Calculated properties

At the r²SCAN level, Mg1 S6 Se2 Zn7 in P3m1, no. 156 ((0001)-plane biaxial strain: +1.5%) shows a lattice parameter a of 3.939 Å, a unit cell dimension c of 25.15 Å, a D$_{calc}$ of 4.091 g/cc, an average nearest-neighbor distance of 2.363 Å, a minimum distance from Zn to its nearest neighbors of 2.331 Å and a longest Zn bond length in the first coordination shell of 2.458 Å.
At the GW (G₀W₀@PBE) level, rocksalt NaBr ((001)-plane biaxial strain: -2.4%) shows a calculated E$_{g}$ of 6.85 eV. When unstrained NaBr (NaCl structure, Fm-3m) is measured, the band gap is 7.5 eV.
At the PBEsol level, YGaAlN3 in C2/m (on the lattice of YScAlN3) shows a direction-averaged hole mass m$_{h}$ (harmonic mean) of 0.718 mₑ.
At the r²SCAN level, Cd3 S2 Se1 in P3m1, no. 156 shows a formation energy of -0.78 eV per atom.
According to PBEsol, ZrSnSe$_{4}$ (zirconium tin selenide) in P-4m2, no. 115 has a lattice parameter a of 4.578 Å, a unit cell dimension c of 6.999 Å, a D$_{calc}$ of 5.952 g/cc and an average nearest-neighbor distance of 2.659 Å.
At the PET-OMAD-S (machine-learned potential) level, TaW6Mo in P2/m (+1% biaxial strain in the (001) plane) shows a cell volume per atom of 16.0 Å³ per atom.
According to r²SCAN, AgCuS (silver copper sulfide) in Cmcm, no. 63 has a calculated minimum vertical band gap of 0.529 eV. In experiments on AgCuS (room-temperature orthorhombic (beta), Cmc21), the band gap is 0.9 eV (optical diffuse reflectance).
At the LDA level, ZrSi (zirconium silicide) in Fm-3m, no. 225 shows a cell volume per atom of 18.6 Å³ per atom. In the lab, ZrSi (Cmcm) shows a volume of 17.49 Å³/atom (diffraction).
According to PET-MAD-S 1.6 (machine-learned potential), Ga5InP6 in P3m1 has a minimum optical phonon frequency ω$_{min}$ at the Γ point (imaginary modes negative) of 43.21 1/cm.
At the PBE level, spinel CdCr2S4 in Fd-3m (spins alternating (001) planes) shows a maximum site-projected spin moment of 3.141 μ_B. Experiment gives CdCr2S4 (normal cubic spinel, Fd-3m) an ordered moment of 3 μB (single crystal, for Cr, 2 K, SQUID magnetometry).
According to PBEsol, TaPbSe$_{2}$ (tantalum lead selenide) in P-6m2, no. 187 has a lattice parameter a of 3.422 Å, a unit cell dimension c of 9.363 Å, a D$_{calc}$ of 9.549 g/cc, an average nearest-neighbor distance of 2.691 Å, a minimum distance from Pb to its nearest neighbors of 3.022 Å and a longest Pb bond length in the first coordination shell of 3.022 Å. As measured, TaPbSe2 (P-6m2) has a = 3.447, c = 9.353 Å (295 K, powder X-ray diffraction).
At the PBEsol level, a sheet of CoC2N2S2 (+6% uniaxial strain in its plane, at right angles to a shortest lattice vector, other dimensions held) shows a magnetic moment per atom of 0.14 Bohr magnetons per atom.
At the PBEsol level, the Ta-Mo-Ir-Co compound TaMoIr$_{3}$Co$_{3}$ in Amm2, no. 38 shows a longest Co bond length in the first coordination shell of 2.863 Å.
At the GW (G₀W₀@PBE) level, Si5Ge3 in P-43m (at 0.5 GPa) shows a calculated minimum vertical band gap of 0.899 eV.
At the LDA level, GaAl2PAs2 in P3m1 (+1.5% uniaxial strain along [0001]) shows an electron effective mass of 0.07 mₑ.
According to PBE, CdZnS$_{2}$ (cadmium zinc sulfide) in P-4m2, no. 115 ((110)-plane biaxial strain: +1%) (remark: without LO-TO splitting) has a top zone-centre optical mode of 290 1/cm.
According to PBEsol, Ge1 Mg2 O6 Sn1 in R3, no. 146 (uniaxially strained by +1.6% along [1-100], zero transverse strain) (remark: doubtful) has a direction-averaged hole mass m$_{h}$ (harmonic mean) of 1.931 mₑ.
According to PBE+D3, Ge1 N2 Zn1 in R3m, no. 160 (under uniaxial strain of +2% in the [0001] direction) (remark: without LO-TO splitting) has a top zone-centre optical mode of 720 1/cm. As measured, unstrained Ge1 N2 Zn1 (Pna21) has a highest zone-centre phonon of 785.9 cm⁻¹ (single crystal, polarized micro-Raman).
According to GFN1-xTB (tight binding), TaNb3S8 in R3m has a density of states within about 0.4 eV of the Fermi energy of 0.868 states/eV per atom, an elastic stiffness constant C$_{11}$ of 121.0 GPa, an elastic stiffness constant C$_{12}$ of 42.43 GPa, an elastic stiffness constant C$_{13}$ of 18.00 GPa, an elastic stiffness constant C$_{33}$ of 153.1 GPa and an elastic stiffness constant C$_{44}$ of -15.39 GPa.
According to SevenNet-l3i5 (machine-learned potential), Hf2Zr3Ti3N8 in P2/m (-3% biaxial strain in the (001) plane) has a cell volume per atom of 10.7 Å³ per atom.
According to LAK, TiTa$_{2}$C$_{3}$ (titanium tantalum carbide) in P-3m1, no. 164 (at the lattice parameters of HfTa$_{2}$C$_{3}$) has a density of states within about 0.2 eV of the Fermi energy of 0.309 states/eV per atom.
According to PBEsol, IrPt$_{2}$NiSi$_{4}$ (iridium platinum nickel silicide) in Pm, no. 6 has a lattice parameter a of 5.382 Å, a cell parameter along the b axis of 3.506 Å, a unit cell dimension c of 5.927 Å, a D$_{calc}$ of 11.19 g/cc, an average nearest-neighbor distance of 2.377 Å and a β (conventional cell) of 90.05 °.
According to LDA (VWN), Nb1 Re1 S2 Se2 in P-6m2, no. 187 has a calculated E$_{g}$ of 0.00 eV.
At the revPBE level, the W-Ag compound W$_{3}$Ag in Cmmm, no. 65 shows a density of states within about 0.2 eV of the Fermi energy of 0.608 states/eV per atom and a Fermi velocity averaged over the Fermi surface of 5.383 10⁵ m/s.
At the PBEsol level, w-BN in P6$_{3}$mc, no. 186 (remark: without LO-TO splitting) shows a top zone-centre optical mode of 1118 1/cm. When BN (hexagonal, AA' stacking, P63/mmc) is measured, the highest zone-centre phonon is 1367 cm⁻¹ (infrared spectroscopy).
According to PET-OMAD-S (machine-learned potential), TaNb$_{3}$P$_{4}$ (tantalum niobium phosphide) in Pmm2, no. 25 has a G$_{Hill}$ of 97.21 GPa, a Hill-averaged Young's modulus of 247.7 GPa, a Hill-averaged Poisson ratio of 0.274, an aggregate compressional wave velocity V$_{P}$ of 6.331 km/s, a polycrystalline shear wave velocity of 3.531 km/s and a Debye temperature Θ$_{D}$ from the average sound velocity of 469.1 K.
At the MACE-MPA-0 (machine-learned potential) level, Ga$_{3}$GdO$_{6}$ (gallium gadolinium oxide) in Cm, no. 8 (remark: without LO-TO splitting) shows a top zone-centre optical mode of 678 1/cm.
At the PBEsol level, PtPd$_{2}$NiSi$_{4}$ (platinum palladium nickel silicide) in Pm, no. 6 shows a lattice parameter a of 5.454 Å, a cell parameter along the b axis of 3.473 Å, a unit cell dimension c of 5.906 Å, a D$_{calc}$ of 8.595 g/cc, an average nearest-neighbor distance of 2.374 Å and a β (conventional cell) of 90.25 °.
At the PET-OMat-S (machine-learned potential) level, Cd1 Mn2 O6 Si1 in P-3m1, no. 164 (remark: not the ground state) shows a cell volume per atom of 11.5 Å³ per atom.
According to PBEsol, TaVO$_{5}$ (tantalum vanadium oxide) in P2$_{1}$/m, no. 11 (uniaxially strained by -3% along [100], zero transverse strain) (remark: doubtful: the result may have an error that comes from the set-up or the analysis) has an electron effective mass of 3.38 mₑ.
At the PBE level, cubic BAs ((001)-plane biaxial strain: +0.5%) shows a static dielectric constant ε$_{0}$ of 10.0.
According to PBEsol, PdNiGe$_{2}$ (palladium nickel germanide) in Pmn2$_{1}$, no. 31 ((001)-plane biaxial strain: +3.6%) has a cell volume per atom of 15.4 Å³ per atom.